First-principles data

[DFT-PBEsol] Bi₃AlGa₂ in I4̄m2: stiffness matrix element C44 = 27.05 GPa
[MACE-MPA-0+D3(BJ) (machine-learned potential)] ScGaO₃ in R3̄: stiffness matrix element C44 = 78.43 GPa, Poisson's ratio (Hill) = 0.322, polycrystalline longitudinal sound velocity = 7.635 km s⁻¹, polycrystalline transverse sound velocity = 3.915 km s⁻¹, θ_D from elastic constants = 590.5 K
[MACE-MPA-0 (machine-learned potential)] NbTaLiNaO₆ in R3: stiffness matrix element C44 = 47.60 GPa, highest Γ-point phonon frequency of the simulation cell = 896.1 1/cm, formation energy referenced to the R3 phases of NaLiTa₂O₆ and NaLiNb₂O₆ = -0.748 meV atom⁻¹, Poisson's ratio (Hill) = 0.259, polycrystalline longitudinal sound velocity = 5.561 km s⁻¹, polycrystalline transverse sound velocity = 3.173 km s⁻¹
[PBE+D3(BJ)] α-cristobalite SiO₂: stiffness matrix element C44 = 67.46 GPa; vs experimental value: C44 67.2 GPa (single crystal, Brillouin scattering)
[PET-OMat-S (machine-learned potential)] Cu₂AuAsSe₄ in P4̄2m: stiffness matrix element C44 = 7.61 GPa, highest Γ-point phonon frequency of the simulation cell = 194.7 1/cm
[EAM (force field)] CoNi2Cu in P4mm: stiffness matrix element C44 = 109.8 GPa, Poisson's ratio (Hill) = 0.301, polycrystalline longitudinal sound velocity = 5.436 km s⁻¹, polycrystalline transverse sound velocity = 2.899 km s⁻¹, θ_D from elastic constants = 431.4 K
[PET-OMAD-S+D3(BJ) (machine-learned potential)] InSbSe₃ in R3m: stiffness matrix element C44 = 21.55 GPa
[PET-OMat-S (machine-learned potential)] VTaN₂ in P6̄: stiffness matrix element C44 = 147.7 GPa, highest Γ-point phonon frequency of the simulation cell = 680.8 1/cm, Poisson's ratio (Hill) = 0.279, polycrystalline longitudinal sound velocity = 6.860 km s⁻¹, polycrystalline transverse sound velocity = 3.797 km s⁻¹, θ_D from elastic constants = 576.2 K
[SevenNet-0 (machine-learned potential)] Ti₃Hf₄N₇ in R3̄m: stiffness matrix element C44 = 153.7 GPa, Poisson's ratio (Hill) = 0.328
[SevenNet-0 (machine-learned potential)] Ni₂O₃ in R3̄c: stiffness matrix element C44 = 22.92 GPa, Poisson's ratio (Hill) = 0.400, polycrystalline longitudinal sound velocity = 5.433 km s⁻¹, polycrystalline transverse sound velocity = 2.219 km s⁻¹, θ_D from elastic constants = 352.6 K
[PET-OMat-S (machine-learned potential)] tetragonal InTlTe₂: stiffness matrix element C44 = 6.21 GPa, Poisson's ratio (Hill) = 0.310, polycrystalline longitudinal sound velocity = 2.026 km s⁻¹, polycrystalline transverse sound velocity = 1.064 km s⁻¹, θ_D from elastic constants = 108.4 K; vs experimental value: Debye temperature 148 K (TlSe type)
[MACE-MPA-0 (machine-learned potential)] ZnSc2O4 in R3m: stiffness matrix element C44 = 47.95 GPa, highest Γ-point phonon frequency of the simulation cell = 610.4 1/cm, Poisson's ratio (Hill) = 0.332, polycrystalline longitudinal sound velocity = 7.304 km s⁻¹, polycrystalline transverse sound velocity = 3.660 km s⁻¹, θ_D from elastic constants = 530.6 K
[PET-OMAD-S (machine-learned potential)] Nb₂Ti₃N₅ in I4/mmm: stiffness matrix element C44 = 111.2 GPa
[DFT-r2SCAN] NbTe₄ in P4/mcc: stiffness matrix element C44 = 15.40 GPa, Poisson's ratio (Hill) = 0.240, polycrystalline longitudinal sound velocity = 3.278 km s⁻¹, polycrystalline transverse sound velocity = 1.917 km s⁻¹, θ_D from elastic constants = 203.7 K
[DFT-PBE] Ag₃LiO₂ in R3̄m: stiffness matrix element C44 = 7.42 GPa
[MACE-MPA-0 (machine-learned potential)] Zr₂Hf₃N₅ in R3̄m: stiffness matrix element C44 = 147.8 GPa, Poisson's ratio (Hill) = 0.294
[r²SCAN+D3(BJ)] CdPSe3 in R-3: stiffness matrix element C44 = 8.73 GPa, Poisson's ratio (Hill) = 0.256
[PET-OMAD-S (machine-learned potential)] Mo₂TaSbN₂ in P4mm (remark: doubtful: the cell is unstable against strain in DFT): stiffness matrix element C44 = 34.01 GPa, Poisson's ratio (Hill) = 0.355, polycrystalline longitudinal sound velocity = 5.447 km s⁻¹, polycrystalline transverse sound velocity = 2.582 km s⁻¹, θ_D from elastic constants = 366.9 K
[MACE-MPA-0 (machine-learned potential)] CoRh in P6₃/mmc: stiffness matrix element C44 = 92.78 GPa, Poisson's ratio (Hill) = 0.281, polycrystalline longitudinal sound velocity = 6.011 km s⁻¹, polycrystalline transverse sound velocity = 3.317 km s⁻¹, θ_D from elastic constants = 468.9 K
[PET-OMat-S (machine-learned potential)] SnFe₂Si in P6̄m2: stiffness matrix element C44 = 49.12 GPa, highest Γ-point phonon frequency of the simulation cell = 353.8 1/cm
[MEAM (force field)] Cu₂Co in P3̄m1: stiffness matrix element C44 = 45.94 GPa, Poisson's ratio (Hill) = 0.347, polycrystalline longitudinal sound velocity = 5.347 km s⁻¹, polycrystalline transverse sound velocity = 2.587 km s⁻¹, θ_D from elastic constants = 381.8 K
[DFT-PBEsol] chalcopyrite InLiTe₂: stiffness matrix element C44 = 14.82 GPa, Poisson's ratio (Hill) = 0.324, polycrystalline longitudinal sound velocity = 2.867 km s⁻¹, polycrystalline transverse sound velocity = 1.462 km s⁻¹, θ_D from elastic constants = 153.0 K
[PET-OMAD-S (machine-learned potential)] alpha-GeTe in R3m: stiffness matrix element C44 = 41.63 GPa, Poisson's ratio (Hill) = 0.224, polycrystalline longitudinal sound velocity = 3.461 km s⁻¹, polycrystalline transverse sound velocity = 2.065 km s⁻¹, θ_D from elastic constants = 229.4 K; vs experimental value: Poisson's ratio 0.25 (rhombohedral, ceramic, 300 K, derived from ultrasonic sound velocities), longitudinal speed of sound 3.3 km/s (polycrystal, resonant ultrasound spectroscopy), transverse speed of sound 1.8 km/s (polycrystal, resonant ultrasound spectroscopy), Debye temperature 215.3 K (rhombohedral, ceramic, 300 K, from elastic constants, derived from ultrasonic sound velocities)
[MACE-MPA-0 (machine-learned potential)] K3NaTe2O8 in P-3m1: stiffness matrix element C44 = 8.99 GPa, highest Γ-point phonon frequency of the simulation cell = 793.4 1/cm, Poisson's ratio (Hill) = 0.292, polycrystalline longitudinal sound velocity = 3.757 km s⁻¹, polycrystalline transverse sound velocity = 2.038 km s⁻¹, θ_D from elastic constants = 254.9 K
[PET-OMat-S (machine-learned potential)] CdPbTe₂ in R3̄m: stiffness matrix element C44 = 16.48 GPa
[MACE-MPA-0 (machine-learned potential)] Sn₂Si₃C₄Ge in R3m: stiffness matrix element C44 = 47.78 GPa
[SevenNet-0 (machine-learned potential)] NiPdSi in P3m1: stiffness matrix element C44 = 29.58 GPa, Poisson's ratio (Hill) = 0.433, polycrystalline longitudinal sound velocity = 4.461 km s⁻¹, polycrystalline transverse sound velocity = 1.531 km s⁻¹, θ_D from elastic constants = 218.4 K
[DFT-PBEsol] ScInO₃ in R3c: stiffness matrix element C44 = 71.23 GPa, Poisson's ratio (Hill) = 0.322, polycrystalline longitudinal sound velocity = 6.890 km s⁻¹, polycrystalline transverse sound velocity = 3.527 km s⁻¹, θ_D from elastic constants = 511.8 K
[MEAM (force field)] MnFeNi in I4mm: stiffness matrix element C44 = 69.59 GPa
[SevenNet-0 (machine-learned potential)] PuNi3-type ThFe3 in R-3m: stiffness matrix element C44 = 23.62 GPa, Poisson's ratio (Hill) = 0.392
[MACE-MPA-0 (machine-learned potential)] Al₁₀Cu₄Ru in R3̄m: stiffness matrix element C44 = 42.91 GPa
[PET-OMAD-S (machine-learned potential)] AlB₂P₂As in P3m1: stiffness matrix element C44 = 53.15 GPa